We ran HSE06 on CaCdO2 [P4/nmm] (superlattice with a 2 + 2 repeat) and found that its theoretical energy gap is 2.50 eV. In experiments on Cd0.5Ca0.5O (alloy, Fm-3m), the optical gap is 2.83 eV.
When ZrPdPtSiGe [C222] (superlattice with a 1 + 1 repeat) is calculated with LDA, the E_form is -0.74 eV atom⁻¹.
We ran QSGW on orthorhombic SiS2 [Ibam] and found that its theoretical energy gap is 5.59 eV.
We ran r²SCAN+SOC on Ca4Mg3Cd [Im-3m] and found that its average DOS within approximately ±0.4 eV of the Fermi level is 0.757 states/eV per atom.
We ran r2SCAN on MnPd4Ni3 [I4/mmm] and found that its average DOS within approximately ±0.4 eV of the Fermi level is 0.876 states/eV per atom, its spin polarisation near the Fermi level is -64.45 % and its max. atomic spin moment ms is 3.948 μ_B.
When Pd6SnPb [R-3m] (superlattice with a 2 + 2 repeat) is calculated with PBEsol, the E_form is -0.42 eV atom⁻¹.
We ran PBEsol on Nb6AlSb [F4_132] (superlattice with a 2 + 2 repeat) and found that its atomic volume is 17.5 A^3/atom.
When AgPtB [P-3m1] (superlattice with a 4 + 4 repeat) is calculated with PET-OMat-S (machine-learned potential), the isotropic shear modulus μ (Hill approximation) is 28.21 GPa, the Hill Young's modulus EH is 79.58 GPa, the ν_VRH is 0.411, the isotropic aggregate VP is 3.823 km/s, the polycrystalline transverse sound velocity is 1.488 km/s and the Debye temperature from elastic wave velocities is 210.2 K.
When ordered Sr0.5Ca0.5Mg2InO [P4/mmm] (superlattice with a 2 + 2 repeat) is calculated with PBEsol, the atomic volume is 19.3 A^3/atom.
When AgAu [P4/nmm] (2 + 2 superlattice) is calculated with SG4, the average DOS within approximately ±0.4 eV of the Fermi level is 0.277 states/eV per atom.
We ran optB88-vdW on IrGe [Pnma] and found that its E_form is -0.17 eV atom⁻¹. As measured, it has a formation enthalpy of -66.2 kJ/mol, or -0.343 eV per atom (by direct synthesis calorimetry).
We ran MS-B86bl on CrTi2HfN4 [Cm] (remark: doubtful: it includes the strain energy of another functional's geometry) and found that its E_form is -1.30 eV atom⁻¹.
When LaAlTeSe [P1] (superlattice with a 2 + 2 repeat) is calculated with HSE06, the theoretical energy gap is 0.65 eV.
When MnFe3PdNi [Pm] is calculated with PET-OMat-S (machine-learned potential), the bulk modulus K is 137 GPa.
When ordered TiPdSi0.5Ge0.5 [Pmn2_1] is calculated with PBEsol (remark: doubtful: the average over energy may be far from the value at the Fermi level itself, and can even change the other way), the average DOS within approximately ±0.4 eV of the Fermi level is 0.459 states/eV per atom.
When a 2D form of silicon monophosphide (bilayer, parallel stacking, P over Si) is calculated with HSE06+D3, the theoretical energy gap is 1.65 eV.
We ran PBEsol on gadolinium orthoarsenate [I4_1/amd] and found that its magnetic moment per atom is 1.17 μB/atom.
When Pt4CoNi [P4/nmm] is calculated with HSE06 (remark: doubtful: it includes the strain energy of another functional's geometry), the E_form is -0.33 eV atom⁻¹.
We ran PET-OMat-S (machine-learned potential) on LuScNAs [P21/m] (2 + 2 superlattice) and found that its atomic volume is 16.7 A^3/atom.
When germanium-III is calculated with r2SCAN, the optical transition energy (median) is 2.478 eV.
When ordered Sn0.5Ge0.5S [P2_1/c] (superlattice with a 2 + 2 repeat) is calculated with rev-vdW-DF2, the E_form is -0.49 eV atom⁻¹.
When KScO2 [P63/mmc] is calculated with LDA, the E_form is -3.14 eV atom⁻¹.
When Mn2FeIr2CoAlGa [P-4m2] (2 + 2 superlattice) is calculated with r²SCAN+rVV10 (remark: doubtful: it includes the strain energy of another functional's geometry), the E_form is -0.42 eV atom⁻¹.
We ran HSE06 on TiAlB4 [P6/mmm] (1 + 1 superlattice) (remark: doubtful: it includes the strain energy of another functional's geometry) and found that its E_form is -0.53 eV atom⁻¹.